First-principles data

tetragonal Al₂GaBAs₄ (P4̄2m), under biaxial strain of +2.4% in the (001) plane
functional: DFT (LDA)
volume per atom: 20 Å3/atom

trigonal BeZnSeTe (P3m1), under biaxial strain of -3% in the (0001) plane
functional: MACE-MPA-0 (machine-learned potential)
volume per atom: 22 Å3/atom

6H-SiC (P63mc)
functional: PBE+D3(BJ)
volume per atom: 10 Å3/atom
observed: volume 10.36 Å³/atom (6-layer polytype, diffraction)

tetragonal Ba₂AlTaO₆ (barium aluminum tantalate) (P4/mmm), under biaxial strain of +2% in the (100) plane
functional: PET-OMat-S (machine-learned potential)
volume per atom: 14 Å3/atom

In2AlAsSb2 (Imm2)
functional: PET-OMAD-S (machine-learned potential)
volume per atom: 30 Å3/atom

tetragonal ZnNb₂Se₆ (P4₂/mnm), at p = 2 GPa
functional: MACE-MPA-0 (machine-learned potential)
volume per atom: 23 Å3/atom

orthorhombic BN (boron nitride) (Fmm2), uniaxial strain ε = +2% along [010]
functional: vdW-DF-cx
volume per atom: 9 Å3/atom
observed: unstrained BN (F-43m): volume 5.91 Å³/atom (diffraction)

In2Ga2P3As (R3m), +3% uniaxial strain along [0001]
functional: DFT-r2SCAN
volume per atom: 24 Å3/atom